[HSE] RaB2O4 [R-3c]: computed minimum direct energy gap = 5.87 eV
[HSE] Ag2HgSiSe2S2 [C2]: computed minimum direct energy gap = 1.43 eV, computed band gap in the presence of spin-orbit coupling = 1.24 eV
[MS2] Ca7Nb2O12 [R32]: computed minimum direct energy gap = 3.85 eV
[HSE] CaWN2 [P-6m2]: computed minimum direct energy gap = 2.27 eV, computed band gap in the presence of spin-orbit coupling = 0.40 eV
[r²SCAN] Ba2Al3O6 [I-43m]: computed minimum direct energy gap = 0.27 eV
[HSE] Cu2MgHfO4 [P2/m]: computed minimum direct energy gap = 3.40 eV, computed band gap in the presence of spin-orbit coupling = 3.39 eV
[r²SCAN] ordered CdTe0.75S0.25 [I-42m]: computed minimum direct energy gap = 1.12 eV, computed band gap in the presence of spin-orbit coupling = 0.93 eV
[r2SCAN+U] HgMoO4 [C2/c]: computed minimum direct energy gap = 2.88 eV
[HSE] Ca3CdZnAs2Se2 [R3m]: computed minimum direct energy gap = 1.54 eV
[HSE] MgBeHfS4 [Pnma]: computed minimum direct energy gap = 2.50 eV, computed band gap in the presence of spin-orbit coupling = 2.40 eV
[r2SCAN+rVV10] Li2AgAs [F-43m]: computed minimum direct energy gap = 0.06 eV
[HSE] Ag3VS4 [Pmn2_1]: computed minimum direct energy gap = 1.59 eV, computed band gap in the presence of spin-orbit coupling = 1.31 eV
[HSE] Na3CaOF3 [Pm-3m]: computed minimum direct energy gap = 3.72 eV
[r²SCAN] Y2WO6 [P2/c]: computed minimum direct energy gap = 3.80 eV
[HSE] Cs4CdSb4As10 [C2]: computed minimum direct energy gap = 1.78 eV, computed band gap in the presence of spin-orbit coupling = 1.59 eV
[r²SCAN] BaPb2Hf2S7 [Cmc2_1]: computed minimum direct energy gap = 1.49 eV
[HSE] CsLaTa2O7 [P4/mmm]: computed minimum direct energy gap = 4.06 eV, computed band gap in the presence of spin-orbit coupling = 3.83 eV
[HSE] Mg9Ni6Ga4O21 [P-1]: computed minimum direct energy gap = 4.73 eV, volumetric mass density = 5.16 g/cc, energy above the convex hull of competing phases = 50 meV atom⁻¹
[HSE] MgAlSi10BO24 [P1]: computed minimum direct energy gap = 6.39 eV
[HSE] ordered Cd0.5Zn0.5P2 [P2_1/c]: computed minimum direct energy gap = 1.52 eV, computed band gap in the presence of spin-orbit coupling = 1.52 eV
[HSE] Ag2CdGeS4 [I-4]: computed minimum direct energy gap = 1.97 eV, computed band gap in the presence of spin-orbit coupling = 1.96 eV; vs lab value: Ag2CdGeS4 (orthorhombic): band gap = 2.32 eV; Ag2CdGeS4 (Pna21): band gap = 2.32 eV (UV/vis/NIR diffuse reflectance)
[HSE] In2SeS2 [R3m]: computed minimum direct energy gap = 1.25 eV, computed band gap in the presence of spin-orbit coupling = 1.10 eV
[r²SCAN] FeTe [Cmme]: computed minimum direct energy gap = 0.57 eV
[HSE] NaYS4 [P4/nbm]: computed minimum direct energy gap = 2.67 eV, computed band gap in the presence of spin-orbit coupling = 1.88 eV